Crystal; Symmetry; Case; experiment; Method; Remark; Result
BiNbO4; Cmc2_1, no. 36; +1.5% uniaxial strain along [010]; unstrained BiNbO4 (Pnna): highest zone-centre phonon 894 cm⁻¹ (powder, Raman scattering at room temperature); r²SCAN; without LO-TO splitting; ω_max(Γ) 879 cm^-1
Zn2BN2Cl; C2/c, no. 15; -; -; GGA-PBEsol; -; static dielectric constant ε0 9.4
W2TiSi2C5; R3m, no. 160; +3% uniaxial strain along [0001]; -; r²SCAN; -; "unit-cell edge length a 3.128 Å; lattice parameter c 42.74 Å; theoretical density 7.315 g/cc; ⟨dNN⟩ 1.960 Å; shortest center-to-vertex distance in the Ti coordination polyhedron 1.990 Å; longest Ti bond length in the first coordination shell 2.192 Å"
Al3GaTe4; Pm-3m, no. 221; -; -; PET-MAD-S 1.6 (machine-learned potential); -; V/N 24.6 Å^3/atom
Rb5ClI4; Immm, no. 71; -; -; r²SCAN; -; conduction-band effective mass 0.36 m0
LaZrBiO6; P312, no. 149; -; -; LDA; doubtful; hole effective mass mh* harmonically averaged over directions 3.099 m0
ZrSe5; Cmcm, no. 63; -; -; r²SCAN+D3(BJ); without LO-TO splitting; ω_max(Γ) 308 cm^-1
Rh2Zn4GeSi; P-6m2, no. 187; -; -; r²SCAN; -; "unit-cell edge length a 4.082 Å; lattice parameter c 8.206 Å; theoretical density 7.966 g/cc; ⟨dNN⟩ 2.495 Å"